First-principles data

When ordered PbHf$_{0.5}$Ti$_{0.5}$O$_3$ (Imm2) is calculated with rSCAN, the calculated minimum direct energy gap is 3.117 eV. When ordered Cd$_{0.5}$Zn$_{0.5}$S$_{0.5}$Se$_{0.5}$ (P3m1) (-2.25% isotropic strain within the (0001) plane) is calculated with PBE0, the calculated minimum direct energy gap is 2.396 eV. Experiment gives Cd0.5Zn0.5S0.5Se0.5 (wurtzite, P63mc) a band gap of 2.43 eV (film, 300 K, optical transmission). When alpha-cristobalite SiO$_2$ (uniaxially strained by +1% along [001]) is calculated with HSE06@PBE, the calculated minimum direct energy gap is 7.396 eV. When unstrained SiO2 (P42/mnm) is measured, the optical gap is 8.75 eV (single crystal, 290 K, optical absorption threshold). We ran PBEsol on Ba$_2$SrTi$_3$O$_9$ (P4/mmm) (uniaxially strained by -4.5% along [100]) and found that its calculated minimum direct energy gap is 1.862 eV.